Calculated properties

1. La5Ge3C in No. 193, (30-31) surface plane: DFT-r2SCAN (remark: perhaps lowered by a distortion) surface energy 0.83 J/m2
2. Zr4As2O13 in No. 5: DFT-HSE06 calculated band gap 5.27 eV
3. zinc silicon nitride in No. 112, anion: N: DFT-HSE06 energy of hydrolysis to NH3 -0.78 eV per H₂O
4. MoSi62Sb in R3m: DFT-r2SCAN density 2.49 g/cm³, energy above competing phases 77 meV/atom, cohesive energy 4.59 eV/atom
5. Cd2Al2O5 in No. 9: DFT-r2SCAN shear modulus 72 GPa, Young's modulus 188 GPa
6. Rh5In4Al in No. 10: DFT-r2SCAN net magnetic moment 0.00 μB/atom
7. double perovskite strontium aluminum tantalate: DFT-r2SCAN density 6.74 g/cm³, energy above competing phases -55 meV/atom, cohesive energy 6.59 eV/atom
8. Li2HgSn2F12 in No. 149, (0001) surface plane: r2SCAN+rVV10 surface energy 0.62 J/m2
9. ZrZnSb2 in Pmmn, (001) surface: DFT-r2SCAN surface energy 0.56 J/m2
10. Ba15PbThSn15O48 in P1: B3LYP net magnetic moment 0.00 μB/atom
11. BaMgO2 in No. 166: DFT-r2SCAN bulk modulus 99 GPa
12. AlB2-type magnesium diboride, (10-13) surface plane: DFT-PBEsol surface energy 1.97 J/m2
13. Ni2Al2Ge in No. 156: DFT-r2SCAN density 6.03 g/cm³, energy above competing phases 28 meV/atom, cohesive energy 4.59 eV/atom, states at Fermi level 0.20 per eV per atom
14. Sr3Zn3Te2O12 in Ia-3d, (211) surface: r2SCAN+rVV10 (remark: may be polar) surface energy 1.59 J/m2
15. NiPd4 in I4/mmm: DFT-r2SCAN density 11.36 g/cm³, energy above competing phases 2 meV/atom, cohesive energy 4.23 eV/atom, states at Fermi level 0.95 per eV per atom
16. La6Sc4Ga3Al2O21(BO3) in No. 5: DFT-HSE06 formation energy -3.24 eV/atom
17. Zr3V2MnGe3 in No. 59: DFT-r2SCAN bulk modulus 130 GPa
18. Mn11Ta4O21 in No. 165: r2SCAN+U shear modulus 51 GPa, Young's modulus 139 GPa
19. Os4GeSi3 in R-3m, (01-15) surface: DFT-r2SCAN surface energy 1.88 J/m2
20. NaPb14GdS16 in No. 42: r2SCAN+rVV10 volume 25.9 Å³/atom
21. LiCa2IBr2ClF in No. 1: r2SCAN+rVV10 volume 27.9 Å³/atom
22. Ti6C5F in No. 164, (0001) surface plane: DFT-r2SCAN (remark: perhaps lowered by a distortion) surface energy 0.13 J/m2
23. Sn5Se6 in No. 12: r2SCAN+rVV10 formation energy -0.42 eV/atom
24. CaYSi2Te6 in No. 4: r2SCAN+rVV10 net magnetic moment 0.00 μB/atom
25. W2AlB2 in P4/mbm: DFT-r2SCAN density 12.76 g/cm³, energy above competing phases 4 meV/atom, cohesive energy 6.72 eV/atom, states at Fermi level 0.35 per eV per atom
26. ZrNi5 in No. 186: DFT-r2SCAN root-mean-square Fermi velocity 2.31 10⁵ m/s, plasma frequency along a 2.57 eV, plasma frequency along b 2.57 eV, plasma frequency along c 1.67 eV
27. Sn3WTeSe4 in No. 7: HSE06+D3 net magnetic moment 0.00 μB/atom
28. LiAgAu2Ti2O6 in No. 12: DFT-r2SCAN density 7.95 g/cm³, energy above competing phases -2 meV/atom, cohesive energy 5.17 eV/atom
29. Be3TaN3 in No. 194, neutral N vacancy (VN), N-rich chemical potentials: DFT-r2SCAN formation energy 2.65 eV
30. Na2Li8O5 in No. 129: DFT-r2SCAN volume 8.7 Å³/atom
31. gallium oxyhydroxide in No. 160: r2SCAN+rVV10 formation energy -1.75 eV/atom; vs experiment: GaO(OH) (Pnma): formation enthalpy -705.1 kJ/mol (powder, from solubility measurements and heat-capacity entropy)
32. LiMgAs in No. 216, substitutional Ge impurity at the As site (GeAs): r2SCAN+rVV10, against HSE06's band edges defect's acceptor level, above the valence-band top 0.73 eV, defect's deepest level, from the nearer band edge 0.73 eV, peak energy of the acceptor's emission 0.91 eV, defect's classical barrier to capture 0.72 eV